Within rev-vdW-DF2, orthorhombic ethanedinitrile in Pbca is found to have a reciprocal of the direction-averaged inverse hole effective mass of 3.284 m_e.
orthorhombic HfZr$_5$GaSb$_2$ in Amm2 (biaxial ε$_∥$ = -3%, (001) plane) was studied in r2SCAN+SOC, where its average volume per atom equals 21.1 Å³ per atom.
trigonal Co$_6$PtGe$_4$ in P3m1 (biaxial ε$_∥$ = -3%, (0001) plane) was studied in DFT (PBEsol), where its calculated band gap equals 0.00 eV.
trigonal Cd$_4$SnSiO$_8$ in P3m1 was studied in DD-RSH-CAM, where its calculated band gap equals 3.50 eV.
orthorhombic La$_4$In$_5$O$_{13}$ in Pbam was studied in v2-sregTM, where its DOS within ~0.4 eV of E$_F$ equals 0.105 states/eV per atom.
Within DFT (PBEsol), tetragonal Mn$_2$CoGe in P4/mmm (biaxial ε$_∥$ = -1.5%, (001) plane) is found to have an average volume per atom of 11.4 Å³ per atom.
Within DFT (r2SCAN), Cu3SbS4 in P-43m (-2% biaxial strain in the (110) plane) is found to have a calculated band gap of 0.00 eV. As measured, unstrained Cu3SbS4 (famatinite, I-42m) has a band gap of 0.74 eV (298 K).
tetragonal Ti$_2$Ir$_2$Co$_2$CdGa in P$\bar{4}$m2 (in the unit cell of Ti$_2$Ir$_2$Co$_2$ZnGa) was studied in r2SCAN+rVV10, where its net magnetization equals 0.15 μB/atom.
Within PBEsol+SOC, monoclinic Mn$_6$InGa$_3$Al$_2$ in Cm is found to have a net magnetization of 1.21 μB/atom.
Within hybrid DFT (HSE06), monoclinic Mg$_2$GaAl$_2$ in P2/m is found to have a lowest zone-centre optic mode frequency (negative when imaginary) of 78.71 1/cm.
Within hybrid DFT (HSE06), WCu2Al in P4/mmm is found to have a bulk modulus B$_0$ of 183 GPa.
rhombohedral NaRuBiSbO$_6$ in R3 (biaxial ε$_∥$ = -1.2%, (0001) plane) was studied in hybrid DFT (HSE06), where its net magnetization equals 0.10 μB/atom.
monoclinic PtNiSi$_2$ in Pm was studied in DFT (r2SCAN), where its DOS within ~0.4 eV of E$_F$ equals 0.273 states/eV per atom.
cubic Pb$_4$SO$_3$ in P$\bar{4}$3m was studied in DFT (r2SCAN), where its average volume per atom equals 24.7 Å³ per atom.
Within B3LYP, Cs4CdIn2Cl12 in R-3m is found to have a calculated band gap of 3.44 eV.
Within MGGAC, orthorhombic CaCu$_2$O$_3$ in Pmmn is found to have a DOS within ~0.4 eV of E$_F$ of 0.282 states/eV per atom.
Within r2SCAN+rVV10, orthorhombic LuScTa$_2$N$_4$O$_2$ in Fmm2 is found to have a median of the energy distribution of optical transitions of 4.999 eV.
hexagonal cadmium(II) telluride (under +4.5% shear between [0001] and [11$\bar{2}$0]) was studied in hybrid DFT (HSE06), where its calculated smallest direct gap equals 1.474 eV, its reciprocal of the direction-averaged inverse hole effective mass equals 0.277 m_e, its elastic strain energy equals 2.720 meV per atom and its σ$_{shear}$ equals 0.544 GPa. As measured, CdTe (P63mc) has a band gap of 1.47 eV (film, UV-Vis absorption). As measured, unstrained CdTe (zincblende, F-43m) has a hole mass of 0.66 m_e.
triclinic SrCaMg$_4$Al$_4$N$_8$ in P1 (biaxial ε$_∥$ = +2.25%, (001) plane) was studied in DFT (r2SCAN), where its elastic strain energy equals 10.17 meV per atom and its ⟨σ$_∥$⟩ (tension positive) equals 5.953 GPa.
Within DFT (PBEsol), β-manganese(II) pyrovanadate in C2/m (biaxial ε$_∥$ = -2.4%, (001) plane) (remark: doubtful: it relaxed to a cell whose proportions differ from the given one's by over 8%; without LO-TO splitting) is found to have a highest phonon wavenumber at q = 0 (without LO–TO splitting) of 753 1/cm.
orthorhombic InGa$_4$AlP$_6$ in Pmm2 (uniaxial strain ∥ [001]: +1%) was studied in hybrid DFT (HSE06), where its longest P bond length in the first coordination shell equals 2.520 Å and its mean transverse normal strain equals -0.304 %.
Within rev-vdW-DF2, orthorhombic CuS$_2$TaO$_7$ in Cmcm is found to have a threshold energy for strong absorption (10 per micrometer) of 3.900 eV, a reflectance at 589 nm of 14.83 %, an index of refraction at 589 nm of 2.223, an extinction coefficient κ (λ = 589 nm) of 0.228, an index of refraction at 193 nm of 1.805 and an extinction coefficient κ (λ = 193 nm) of 0.918.
Within r2SCAN+D3(BJ), orthorhombic C$_2$H$_6$Br$_5$SeTa in Cmc2$_1$ (biaxial ε$_∥$ = +1.6%, (100) plane) is found to have an average volume per atom of 20.3 Å³ per atom.
Within vdW-DF2, orthorhombic Ta$_3$Mo$_5$ in Imm2 (pressurized to 4 GPa) is found to have a DOS within ~0.2 eV of E$_F$ of 0.492 states/eV per atom.